First-principles data

LiInS2 in P3m1 | PET-OMat-S (machine-learned potential) | volume 20.9 A^3/atom [measured: LiInS2 (Pna21): volume 22.43 Å³/atom (diffraction)]
InAlB2As4 in Pmm2 | PET-OMat-S (machine-learned potential) | volume 19.7 A^3/atom
AuAsTe in No. 8 | r2SCAN+D3(BJ) | volume 24.4 A^3/atom
Ta₂C in No. 58 | PBEsol | volume 13.6 A^3/atom [measured: Ta2C (P-3m1): volume 13.77 Å³/atom (293 K, diffraction)]
Mg2La2Ag2Si3Ge in C2 | r2SCAN | volume 20.7 A^3/atom
V₂Mn in No. 139 | HSE06 | volume 12.0 A^3/atom
Mg3AsBr3 in Pm | PET-OMAD-S+D3(BJ) (machine-learned potential) (remark: doubtful: it relaxed to a cell whose proportions differ from the given one's by over 8%) | volume 28.1 A^3/atom
RuWO₄ in No. 109 | r2SCAN | volume 10.9 A^3/atom
Sr₂Rh₃Sn in No. 166 | rev-vdW-DF2 | volume 20.5 A^3/atom
BeHg₂Zn₂S₅ in No. 160 | PET-MAD-S 1.6 (machine-learned potential) | volume 20.9 A^3/atom
CdB₂O₄ in No. 66, uniaxial strain ε = -1.6% along [100] | PET-OMat-S (machine-learned potential) | volume 9.7 A^3/atom
AlBrI₂ in No. 8 | LDA | volume 34.7 A^3/atom
SrPdGe₃ in No. 107 | r2SCAN+rVV10 | volume 20.4 A^3/atom
RbKCdTe₂ in No. 119 | r2SCAN | volume 39.6 A^3/atom
LaZnSi in I41md | SevenNet-l3i5 (machine-learned potential) | volume 22.5 A^3/atom
TiIrRhPt in Pmmm, -1.5% uniaxial strain along [100] | HSE06 | volume 14.1 A^3/atom
AlGa₂B₂P₅ in No. 160, external pressure of 1.5 GPa | PBEsol | volume 16.4 A^3/atom
ZnSe in No. 156, +3% (0001) biaxial strain | PET-OMAD-S (machine-learned potential) | volume 23.3 A^3/atom [measured: unstrained ZnSe (F-43m): volume 22.76 Å³/atom (diffraction)]
Hg₂Zn₂STe₃ in No. 6 | PBEsol | volume 28.7 A^3/atom
CdY₂Ag in No. 123, -2.4% (001) biaxial strain | optB86b-vdW | volume 24.2 A^3/atom
SrCaPCl in No. 156 | LDA | volume 29.0 A^3/atom
AgAlS₂ in No. 166, uniaxial strain ε = -1.2% along [11̄00] | r2SCAN | volume 19.4 A^3/atom [measured: unstrained AgAlS2 (P3m1): volume 18.14 Å³/atom (diffraction)]
Mg₂BrI₃ in No. 6, uniaxial strain ε = +3% along [010] | r2SCAN+rVV10 | volume 33.1 A^3/atom
TiNi₂ in No. 227 | HSE06 | volume 12.2 A^3/atom